DFT results

When an ultrathin sheet of MnBr2 (manganese(II) bromide) is calculated with PBE+U, the calculated width of the largest electronic gap close to EF is 3.462 eV and the calculated energy of the lowest unoccupied state relative to the highest occupied state is 3.462 eV. When bismuth substituting for germanium (Bi_Ge) (site 5 of 5) in SnSi4Ge5 (space group Cm, No. 8) (1-in-15 replacement) is calculated with GGA-PBE, the calculated width of the largest electronic gap close to EF is 0.209 eV and the calculated energy of the lowest unoccupied state relative to the highest occupied state is 0.000 eV. When SnSi3O8 (space group Cmmm, No. 65) is calculated with PBE0@PBE, the calculated width of the largest electronic gap close to EF is 6.126 eV and the calculated energy of the lowest unoccupied state relative to the highest occupied state is 6.126 eV. We ran GGA-PBE on tin substituting for titanium (Sn_Ti) (site 2 of 3) in HfTi3O8 (space group P2, No. 3) (1-in-6 replacement) and found that its calculated width of the largest electronic gap close to EF is 2.719 eV and its calculated energy of the lowest unoccupied state relative to the highest occupied state is 2.719 eV. When silver substituting for germanium (Ag_Ge) in alpha-PbO2-type germanium dioxide (space group Pbcn, No. 60) (25% Ag-doped) is calculated with PBE0, the calculated width of the largest electronic gap close to EF is 1.671 eV, the calculated energy of the lowest unoccupied state relative to the highest occupied state is 1.579 eV, the total spin moment per cell is 0.998 Bohr magnetons and the highest spin moment of any atom is 0.346 Bohr magnetons. Measurements on undoped GeO2 (rutile, P42/mnm) find a band gap of 4.6 eV. When nitrogen substituting for oxygen (N_O) in MgZn3O4 (space group I222, No. 23) (-1.5% biaxial strain in the (100) plane, 1/16 doping) is calculated with r²SCAN, the calculated width of the largest electronic gap close to EF is 0.847 eV and the calculated energy of the lowest unoccupied state relative to the highest occupied state is 0.382 eV. As measured, MgZn3O4 (alloy, P63mc) has a band gap of 3.83 eV (film, optical absorption). When a neutral silicon vacancy (V_Si) in Sc2ZnSiO6 (space group P21/c, No. 14) (supercell of 40 atoms) is calculated with GGA-PBEsol (remark: doubtful: the moment doesn't fit the electron count, so bands are partly filled on this k-mesh), the calculated width of the largest electronic gap close to EF is 4.117 eV and the calculated energy of the lowest unoccupied state relative to the highest occupied state is 0.000 eV. We ran GFN1-xTB (tight binding) on aluminum substituting for germanium (Al_Ge) (site 1 of 3) in Ge3Si5 (space group P1, No. 1) (1-in-12 replacement) and found that its calculated width of the largest electronic gap close to EF is 0.200 eV and its calculated energy of the lowest unoccupied state relative to the highest occupied state is 0.000 eV. We ran GGA-PBEsol on a neutral oxygen vacancy (V_O) in spinel cadmium gallate (space group Fd-3m, No. 227) (supercell of 28 atoms) and found that its calculated width of the largest electronic gap close to EF is 0.704 eV and its calculated energy of the lowest unoccupied state relative to the highest occupied state is 0.704 eV. Experimentally, undoped CdGa2O4 (Fd-3m) has a band gap of 3.5 eV (powder, diffuse reflectance). When tin substituting for gallium (Sn_Ga) in In2GaAlO6 (space group R3, No. 146) (1-in-4 replacement) is calculated with GGA-PBE, the calculated width of the largest electronic gap close to EF is 1.657 eV and the calculated energy of the lowest unoccupied state relative to the highest occupied state is 0.000 eV. When WMo3S4Se4 (space group P3m1, No. 156) is calculated with HSE06@PBE, the calculated width of the largest electronic gap close to EF is 0.848 eV and the calculated energy of the lowest unoccupied state relative to the highest occupied state is 0.848 eV. We ran HSE06@PBE on InGa3S4 (space group P3m1, No. 156) and found that its calculated width of the largest electronic gap close to EF is 2.049 eV and its calculated energy of the lowest unoccupied state relative to the highest occupied state is 2.049 eV. We ran HSE06@PBE on HfO2 (hafnium oxide) (space group Pbca, No. 61) and found that its calculated width of the largest electronic gap close to EF is 6.156 eV and its calculated energy of the lowest unoccupied state relative to the highest occupied state is 6.156 eV. When HfO2 (phase not stated) is measured, the band gap is 5.6 eV (approximate, gate dielectric). We ran PBE0@PBE on Hf2ZrS3Se3 (space group P3m1, No. 156) and found that its calculated width of the largest electronic gap close to EF is 2.163 eV and its calculated energy of the lowest unoccupied state relative to the highest occupied state is 2.163 eV. We ran GGA-PBE on a neutral Bi-on-Te antisite (site 2 of 6) in a sheet of Bi3SbTe6 (20-atom cell) (remark: doubtful: the moment doesn't fit the electron count, so bands are partly filled on this k-mesh) and found that its calculated width of the largest electronic gap close to EF is 0.683 eV and its calculated energy of the lowest unoccupied state relative to the highest occupied state is 0.000 eV. We ran HSE06@PBE on a neutral aluminum antisite on the gallium site (Al_Ga) in InGaAl4P4As2 (space group C2, No. 5) (supercell of 48 atoms) and found that its calculated width of the largest electronic gap close to EF is 2.137 eV and its calculated energy of the lowest unoccupied state relative to the highest occupied state is 2.137 eV. When GeSi9 (space group Cm, No. 8) is calculated with LDA, the calculated width of the largest electronic gap close to EF is 0.459 eV and the calculated energy of the lowest unoccupied state relative to the highest occupied state is 0.459 eV. When a neutral aluminum vacancy (V_Al) in Ga2AlAs3 (space group Cm, No. 8) (supercell of 30 atoms) is calculated with GGA-PBEsol, the calculated width of the largest electronic gap close to EF is 0.686 eV and the calculated energy of the lowest unoccupied state relative to the highest occupied state is 0.000 eV. We ran PBE0@PBE on nitrogen substituting for oxygen (N_O) (site 1 of 4) in GeSiO4 (space group P21, No. 4) (1-in-16 replacement) (remark: doubtful) and found that its calculated width of the largest electronic gap close to EF is 3.848 eV. When P substituting for Se in 2H-WSe2 (space group P63/mmc) (1 in 16) is calculated with PBE+D3(BJ), the calculated width of the largest electronic gap close to EF is 0.545 eV and the calculated energy of the lowest unoccupied state relative to the highest occupied state is 0.000 eV. Experiment gives undoped WSe2 (layer-type, P63/mmc) a band gap of 1.2 eV. We ran GGA-PBEsol on a neutral antimony antisite on the gallium site (Sb_Ga) in GaBAsSb (space group R3m, No. 160) (supercell of 28 atoms) and found that its calculated width of the largest electronic gap close to EF is 0.214 eV and its calculated energy of the lowest unoccupied state relative to the highest occupied state is 0.000 eV. When Sc3InN4 (space group C2/m, No. 12) is calculated with r²SCAN, the calculated width of the largest electronic gap close to EF is 1.188 eV and the calculated energy of the lowest unoccupied state relative to the highest occupied state is 1.188 eV. We ran LDA on AlGaB4N6 (space group Pm) and found that its calculated width of the largest electronic gap close to EF is 2.802 eV and its calculated energy of the lowest unoccupied state relative to the highest occupied state is 2.802 eV. We ran GGA-PBEsol on a neutral oxygen vacancy (V_O) in SiO2 (silica) (space group I41/amd, No. 141) (supercell of 30 atoms) and found that its calculated width of the largest electronic gap close to EF is 3.445 eV and its calculated energy of the lowest unoccupied state relative to the highest occupied state is 3.445 eV. In experiments on undoped SiO2 (phase not stated), the band gap is 9.0 eV (300 K).